First-principles data

Within r2SCAN+rVV10, the 193Ir Mössbauer spectrum of GeIrSe4 (C2/m) is found to have an Ir Mössbauer isomer shift with respect to iridium metal of -0.50 mm/s. intermetallic Pd5Pt2Cu5 (C2/m) was studied in r2SCAN, where its density of states at the Fermi level with spin-orbit coupling equals 0.73 per eV per atom. CsNp(PO4)2 (P-3) was studied in r2SCAN, where its net magnetic moment μ equals 0.17 μ_B/atom. Sr2Cu3O5 (Cmmm) was studied in r2SCAN, where its m*_DOS (electrons) equals 9.4 mₑ, its CB effective density of states at 300 K equals 7.3e+20 cm⁻³, its separation between the lowest conduction band and the next one of the same spin equals 0.64 eV, its mh equals 0.72 mₑ, its effective hole mass for density of states calculations equals 3.4 mₑ and its 300 K effective density of valence-band states NV equals 1.6e+20 cm⁻³. Within r2SCAN, intermetallic La12ScSn3 (P4/mmm) is found to have an elastic stiffness C11 of 59.4 GPa, an elastic stiffness C12 of 27.8 GPa, an elastic stiffness C13 of 26.2 GPa, an elastic stiffness C33 of 61.1 GPa, an elastic stiffness C44 of 26.4 GPa and an elastic stiffness C66 of 28.8 GPa. Within r2SCAN+U, the calcium nickel platinum oxide Ca2NiPtO6 (P21/c) is found to have a main component Vzz of the EFG tensor at Ca of -2.20 ×10²¹ V/m², a ηQ(Ca) of 0.23, an unsigned quadrupole coupling constant (QCC) of Ca of 2.17 MHz, a highest zero-field quadrupole resonance frequency of the Ca nuclei of 0.462 MHz, a main component Vzz of the EFG tensor at Ni of -1.48 ×10²¹ V/m² and a ηQ(Ni) of 0.34. Within r2SCAN, intermetallic SrPd3Al2 (P6/mmm) is found to have a ħω_p (intraband, unscreened) of 5.04 eV, a lowest of the three principal unscreened plasma energies of 2.46 eV, a lowest-energy plasmon of 11.92 eV, a negative of the ratio of the real to the imaginary part of the permittivity at 633 nm of 1.3, a solar absorptance of an opaque sample of 33 % and a T_vis of a 10 nm film of 41 %. Y3Pd2Al9 (Immm) was studied in r2SCAN, where its Y 4d electron count per atom (filled states) equals 2.2, its band center ε_4d − EF of occupied Y states equals -2.34 eV, its Pd 4d electron count per atom (filled states) equals 9.3, its band center ε_4d − EF of occupied Pd states equals -4.10 eV, its Al 3p electron count per atom (filled states) equals 2.2 and its band center ε_3p − EF of occupied Al states equals -3.30 eV. intermetallic SrLaAg10 (Pmmm) was studied in r2SCAN, where its unsigned quadrupole coupling constant (QCC) of La equals 40.8 MHz and its highest zero-field quadrupole resonance frequency of the La nuclei equals 8.74 MHz. Rb2NaFeF6 (Fm-3m) was studied in r2SCAN+U, where its atomic volume equals 15.1 Å³/atom. When it is measured, the volume is 15.15 Å³/atom (293 K, diffraction). the hafnium rhodium germanide Hf2RhGe2 (C2/m) was studied in r2SCAN, where its atomic volume equals 17.2 Å³/atom. Within r2SCAN, the nickel vanadium selenide NiVSe2 (P21/m) is found to have a ΔHf of -0.66 eV per atom.